Computed values

C8H4N2S2 [P21/c] by M08-SO -> theoretical band gap 6.3 eV
ZnIn2SnSb4 [Fmm2] by GGA-PBEsol -> optical reflectivity at a wavelength of 589 nm 40.92 %, optical constant n at 589 nm 3.780, absorption index k at 589 nm 1.657, optical constant n at 193 nm 0.736, absorption index k at 193 nm 2.018
Al2Ga3As5 [Imm2] by r²SCAN -> cell volume per atom 23 Å3/atom
Mn2VS4 [C2/m] by GGA-PBEsol -> net magnetization 0.7 μB/atom
VNi [Pm-3m] by PET-OMat-S (machine-learned potential) -> cell volume per atom 12 Å3/atom
MgB4 [Pnma], (100) biaxial strain, ε = +1.2% by HSE -> lattice parameter a 5.398 angstrom, unit-cell edge length b 4.425 angstrom, unit cell dimension c 7.494 angstrom, theoretical density 2.506 g/cm3, mean NN distance 1.846 angstrom, minimum first-shell coordination distance d_min of B 1.700 angstrom [experiment: MgB4 (Pnma): a = 5.464, b = 4.428, c = 7.472 Å (diffraction, on the paper's own axes); unstrained MgB4 (Pnma): density = 2.495 g/cm³ (pycnometry)]
KNaMnH6 [F-43m] by N12-SX (remark: doubtful) -> hole conductivity effective mass (directional harmonic mean) 1.779 mₑ
Y2SbTe [Imma] by r²SCAN -> theoretical density 5.981 g/cm3, mean NN distance 3.068 angstrom, lattice parameter a 8.749 angstrom, unit-cell edge length b 12.38 angstrom, unit cell dimension c 8.756 angstrom
Ag2CuPS4 [Aem2] by MACE-MPA-0 (machine-learned potential) -> cell volume per atom 20 Å3/atom
KCdFBrCl [Cm] by HSE (remark: doubtful: it includes the strain energy of another functional's geometry) -> configurational energy relative to the ordered Pm structure containing 57% unlike pairs 0.765 meV/atom
CdZn3Se3Te [Ima2] by PET-MAD-S 1.6+D3(BJ) (machine-learned potential) -> heat of formation -0.7 eV atom⁻¹
Si3Ge7 [I-4m2] by HSE -> theoretical band gap 1.0 eV